Computed values

Crystal  Space group  Case  experimental value  Functional  Remark  Result
aluminum gallium nitride AlGaN2  P3m1  superlattice with a 1 + 1 repeat  -  DFT-r2SCAN  -  maximum zone-centre vibrational frequency of the computational cell 720.1 cm^-1
ruthenium boride Ru2B  Pnnm  -  -  r2SCAN+SOC  -  E_form -0.01 eV per atom
AgCd2GaTe4  Pmn21  -  -  SG4  -  hole effective mass m_h* harmonically averaged over directions 0.165 m₀
Pb2Hg4Se3S3  P1  -  -  DFT-PBEsol  doubtful: it relaxed to a cell whose proportions differ from the given one's by over 8%; without LO-TO splitting  highest-frequency Γ mode without LO–TO splitting 270 cm^-1
TlHI2  I4/mcm  -  -  DFT-HSE06  -  calculated electronic band gap 2.62 eV
magnesium lanthanum tin oxide MgLa2SnO6  R-3  +2.4% uniaxial strain parallel to [0001]  -  DFT-r2SCAN  -  unit-cell edge length a 5.681 Å; c 14.04 Å; D_calc 6.562 g/cm^3; mean nearest-neighbor separation 2.123 Å; d_min(La–first shell) 2.376 Å; longest La bond length in the first coordination shell 2.376 Å
CaC2-type barium peroxide  -  -  volume 16.52 Å³/atom (diffraction)  DFT (LDA)  -  mean atomic volume 15.7 Å³ per atom
CdInAsS  R3m  +0.75% uniaxial strain along [0001]  -  B3PW91  -  calculated electronic band gap 1.03 eV
TiSe3 (titanium triselenide)  Cmcm  -  -  rVV10  without LO-TO splitting  highest-frequency Γ mode without LO–TO splitting 306 cm^-1
tetragonal diiron boride  -  at 8 GPa  -  DFT-HSE06  without LO-TO splitting  highest-frequency Γ mode without LO–TO splitting 591 cm^-1
AlIn3SbPAs2  Cm  -  -  PET-MAD-S 1.6 (machine-learned potential)  -  E_form -0.35 eV per atom
MgHg2STe2  Cm  -  -  PET-MAD-S 1.6 (machine-learned potential)  -  K_0 42 GPa
MnWO4 (manganese tungstate)  P-1  lattice fixed to that of CuWO4  -  DFT-PBEsol  doubtful: two programs disagree under PBEsol  total magnetic moment per atom 0.83 μB per atom
barium lead sulfide BaPb3S4  Cmmm  -0.8% uniaxial strain parallel to [010]  -  DFT-r2SCAN  -  E(ε) − E(0) 0.715 meV atom⁻¹; stress along the uniaxial loading direction (positive for tension) -1.030 GPa
Sr2STe  R-3m  -  -  PBEsol on HSE06 bands+SOC  -  direction-averaged μ_e at 300 K 55.57 cm2/V·s; μ_e in the basal plane at 300 K 55.95 cm2/V·s; electron mobility (∥ c, 300 K) 54.82 cm2/V·s; Tr(μ_h)/3 at T = 300 K 36.87 cm2/V·s; hole mobility in the ab plane at 300 K 45.50 cm2/V·s; μ_h along c at 300 K 19.61 cm2/V·s
Cd3MgS2Te2  Amm2  -  -  DFT (LDA)  -  E_form -0.63 eV per atom
silver gallium germanide AgGaGe5  P4/mmm  -  -  N12  -  mean atomic volume 18.8 Å³ per atom
Ti3ZrN2S2  P3m1  -  -  r2SCAN-L  -  E_form -1.71 eV per atom
zirconium titanium telluride ZrTi2Te6  P-31m  -  -  DFT-HSE06  doubtful: it includes the strain energy of another functional's geometry  E_form -0.89 eV per atom
FeB (iron monoboride)  P-6m2  -  -  DFT-HSE06  -  lowest optical phonon frequency at Γ (imaginary shown as negative) 562.5 cm^-1
ScSi2 (scandium disilicide)  Cmcm  -  ScSi2 (P6/mmm): volume 15.02 Å³/atom (diffraction)  DFT-HSE06  -  mean atomic volume 16.6 Å³ per atom
TaW2Ti2  I4/mmm  -  -  DFT-r2SCAN  -  phonon-limited in-plane resistivity ρ_ab at 300 K 43.69 μΩ·cm; ρ_c (phonon-limited, 300 K) 89.68 μΩ·cm; dimensionless electron–phonon coupling λ_el-ph 1.507; electron mean free path at 300 K 1.718 nm
cesium lutetium silver bromide Cs2LuAgBr6  Fm-3m  -  -  DFT-PBEsol  -  K_0 27 GPa
iridium silicide Ir2Si  P-62m  -  -  mBEEF  doubtful: it includes the strain energy of another functional's geometry  E_form -0.26 eV per atom